Computed values

| compound | space group | case | theory | remark | result | measured |
|---|---|---|---|---|---|---|
| tetragonal Mg2AgInS4 | I-42m | - | r2SCANh | - | computed widest DOS gap near the Fermi level E_F 2.866 eV; computed HOMO-LUMO energy gap ΔE_HL 2.866 eV | - |
| trigonal ordered In0.5Al0.5As | P3m1 | Si_Al, sublattice concentration 1/9 | HSE | - | computed widest DOS gap near the Fermi level E_F 0.933 eV; computed HOMO-LUMO energy gap ΔE_HL 0.000 eV | - |
| rhombohedral InSbGeTe4 | R3m | - | HSE | - | computed widest DOS gap near the Fermi level E_F 0.448 eV; computed HOMO-LUMO energy gap ΔE_HL 0.448 eV | - |
| rhombohedral Be3CdZn3S7 | R3m | Li_i⁰, simulation box of 42 atoms | HSE | - | computed widest DOS gap near the Fermi level E_F 2.816 eV; computed HOMO-LUMO energy gap ΔE_HL 0.000 eV | - |
| trigonal BaTlAs | P3m1 | Pt_Tl, sublattice concentration 1/9 | HSE | - | computed widest DOS gap near the Fermi level E_F 0.943 eV; computed HOMO-LUMO energy gap ΔE_HL 0.000 eV | - |
| scheelite-type BaWO4 | I41/a | F_i⁰, simulation box of 24 atoms | HSE | - | computed widest DOS gap near the Fermi level E_F 2.910 eV; computed HOMO-LUMO energy gap ΔE_HL 2.835 eV; M_tot per cell 1 μ_B; largest single-site spin moment (m_max) 0.584 μ_B | - |
| Sn2PtS6 | - | neutral Sn vacancy in a sheet, 27-atom cell | HSE | - | computed widest DOS gap near the Fermi level E_F 1.817 eV; computed HOMO-LUMO energy gap ΔE_HL 1.817 eV | - |
| monoclinic Ag2H2OFI | P21 | - | r²SCAN | - | computed widest DOS gap near the Fermi level E_F 1.617 eV; computed HOMO-LUMO energy gap ΔE_HL 1.617 eV | - |
| Ga2Al3P5 | I-4m2 | neutral O interstitial, 50-atom cell | HSE | - | computed widest DOS gap near the Fermi level E_F 2.312 eV; computed HOMO-LUMO energy gap ΔE_HL 2.312 eV | - |
| Sr2CaI6 | - | S_I (next to 2 Ca and 1 Sr) in a sheet, sublattice concentration 1/18 | HSE | - | computed widest DOS gap near the Fermi level E_F 2.891 eV; computed HOMO-LUMO energy gap ΔE_HL 2.147 eV; M_tot per cell 1 μ_B; largest single-site spin moment (m_max) 0.618 μ_B | - |
| tetragonal ordered Ba0.5Sr0.5WO4 | I-4m2 | V_O⁰ (site 2 of 2), simulation box of 36 atoms | SCAN+rVV10 | doubtful | computed widest DOS gap near the Fermi level E_F 2.536 eV | - |
| monoclinic ordered In0.25Ga0.25Al0.5N | Pm | V_N⁰ (site 3 of 8), simulation box of 32 atoms | HSE | - | computed widest DOS gap near the Fermi level E_F 2.332 eV; computed HOMO-LUMO energy gap ΔE_HL 0.000 eV | - |
| Cu2HgSiS4 | Pmn21 | As substituting for Cu, 1 in 8 | r²SCAN | - | computed widest DOS gap near the Fermi level E_F 0.793 eV; computed HOMO-LUMO energy gap ΔE_HL 0.793 eV | - |
| cubic BeO | F-43m | Cl_O, sublattice concentration 1/27 | DD-RSH-CAM | - | computed widest DOS gap near the Fermi level E_F 9.805 eV; computed HOMO-LUMO energy gap ΔE_HL 0.000 eV | undoped BeO (P63mc): band gap 10.6 eV |
| wolframite-type NiMoO4 | - | Si_Mo, sublattice concentration 1/4 | HSEsol | not the ground state | computed widest DOS gap near the Fermi level E_F 1.037 eV; computed HOMO-LUMO energy gap ΔE_HL 0.717 eV; M_tot per cell 6 μ_B; largest single-site spin moment (m_max) 1.687 μ_B | undoped NiMoO4 (P2/c): band gap 1.7 eV (polycrystal, 295 K, optical reflectance edge) |
| InAl3AsSb3 | P1 | - | revTPSS | - | computed widest DOS gap near the Fermi level E_F 0.533 eV; computed HOMO-LUMO energy gap ΔE_HL 0.533 eV | - |
| hexagonal La3CrAlS7 | P63 | V_S⁰ (site 2 of 3), simulation box of 24 atoms | HSE | doubtful | computed widest DOS gap near the Fermi level E_F 0.759 eV | - |
| SbS2 | - | Se substituting for S (next to 1 Sb) in a sheet, 1 in 20 | HSE | doubtful: the cells may differ in a second way, such as a distortion that only some of them made, so their differences needn't come from the stated change | computed widest DOS gap near the Fermi level E_F 2.332 eV; computed HOMO-LUMO energy gap ΔE_HL 2.332 eV | - |
| trigonal ordered InSe0.5S0.5 | P3m1 | As_Se (site 2 of 3), sublattice concentration 1/9 | HSE06+D3(BJ) | - | computed widest DOS gap near the Fermi level E_F 0.513 eV; computed HOMO-LUMO energy gap ΔE_HL 0.243 eV; M_tot per cell 1 μ_B; largest single-site spin moment (m_max) 0.327 μ_B | - |
| Ga3Al5P5As3 | Cm | - | HSE | - | computed widest DOS gap near the Fermi level E_F 2.062 eV; computed HOMO-LUMO energy gap ΔE_HL 2.062 eV | - |
| monoclinic GeNO2 | Pm | - | HSE06+D3(BJ) | - | computed widest DOS gap near the Fermi level E_F 4.982 eV; computed HOMO-LUMO energy gap ΔE_HL 4.982 eV | - |
| tetragonal BaTiO3 | - | Zr_Ti, sublattice concentration 1/8 | r²SCAN | - | computed widest DOS gap near the Fermi level E_F 2.351 eV; computed HOMO-LUMO energy gap ΔE_HL 2.351 eV | undoped BaTiO3 (P4mm): band gap 3.05 eV (ceramic, 298 K) |
| rhombohedral RuGaF6 | R-3 | Cu_i⁰, simulation box of 32 atoms | r2SCAN+rVV10 | - | computed widest DOS gap near the Fermi level E_F 1.298 eV; computed HOMO-LUMO energy gap ΔE_HL 0.000 eV | - |
| In3GaAl2P6 | Cm | neutral P vacancy (site 6 of 6), 36-atom cell | HSE | doubtful: a hybrid seldom loses a moment, so this one has probably kept a false state from its start | computed widest DOS gap near the Fermi level E_F 1.131 eV; computed HOMO-LUMO energy gap ΔE_HL 0.000 eV; M_tot per cell 0.000 μ_B; largest single-site spin moment (m_max) 0.000 μ_B | - |